DFT results

* SrMgBi2 (#139): DFT-r2SCAN volume 32.2 Å³ per atom
* InGa3Te4 (#160): HSE06+D3 calculated least direct gap 1.11 eV, density 5.79 g/cm³, energy above competing phases 18 meV/atom
* RbBiF4 (P4/mmm): DFT-r2SCAN density 5.86 g/cm³, energy above competing phases 30 meV/atom, cohesive energy 3.84 eV/atom [observed: RbBiF4 (Fm-3m): density = 6.3 g/cm³]
* cubic antiperovskite Li3OCl: r²SCAN+rVV10 volume 11.3 Å³ per atom
* LaGa2 (#191): r²SCAN+rVV10 volume 23.6 Å³ per atom [observed: volume = 23.79 Å³/atom (diffraction)]
* Os2TiAl (#225): r²SCAN, quasi-harmonic to first order mean linear thermal expansion at 300 K by r2SCAN 6.1 10⁻⁶/K, mean linear thermal expansion from 300 to 1000 K by r2SCAN 6.6 10⁻⁶/K, mean Grüneisen parameter at 300 K by r2SCAN 1.73
* Na2Ca2NF3 (R-3m): DFT-r2SCAN calculated least direct gap 1.70 eV
* NaHg3 (#194): DFT-r2SCAN density 10.61 g/cm³, energy above competing phases -7 meV/atom, cohesive energy 0.84 eV/atom, states at Fermi level 0.30 per eV per atom